Simulation summary

Formula, Space group, Case, Theory, Remark, Calculated band gap [eV], expt.
TiWSi, "P4/nmm, No. 129", on the lattice of TiVSi, HSE06, -, 0.00, -
Cu2GaAlSe3S, "P1, No. 1", -, RS-DDH, -, 1.86, -
Li2TaNbO6, "Imm2, No. 44", -, HISS, -, 4.86, -
HfPdGeSi, "Pmn2_1, No. 31", on the lattice of TiPdGeSi, HSE12, -, 0.00, -
Ti4CoP, "I422, No. 97", -, HSE06, -, 0.00, -
H3S2, "P1, No. 1", at 1.5 GPa, rVV10, -, 2.98, -
TiSn3Se8, "P2/m, No. 10", +2.4% uniaxial strain along [100], HSE06+D3(BJ), -, 0.00, -
Na2MnSnS4, "I-4, No. 82", on the lattice of Na2MnSnSe4, HSE06, doubtful: it relaxed to a cell whose proportions differ from the given one's by over 8%, 2.88, "unstrained NaSn0.5Mn0.5S2 (alloy, trigonal, R-3m): band gap = 0.7 eV"
Sr4Li3AgAs4, "Imm2, No. 44", -, r2SCAN, -, 1.17, -
cubic zinc(II) sulfide, -, +2.25% shear strain between [110] and [001], LDA, -, 1.99, "unstrained ZnS (zincblende, F-43m): band gap = 3.68 eV (300 K)"
Ni3ZnC, Pm-3m, +0.8% biaxial strain in the (001) plane, PBEsol, -, 0.00, -
RbK3Na2As2, "P3m1, No. 156", -2% uniaxial strain along [11-20], N12-SX, -, 0.66, -
tantalum mononitride, "Cmcm, No. 63", -, HSE06, -, 0.00, "TaN (ε, hexagonal, P-62m): band gap = 0 eV (a metal, no gap)"
Sr4SbPBr2, "I-4m2, No. 119", at 1 GPa, DD-PBE0, -, 1.94, -
zinc metavanadate, "Amm2, No. 38", at 2 GPa, HSE06, -, 3.27, "ZnV2O6 (C2/m) at ambient pressure: band gap = 2.09 eV (powder, diffuse reflectance)"
Sc3LaAl8, "P3m1, No. 156", -, HISS, -, 0.00, -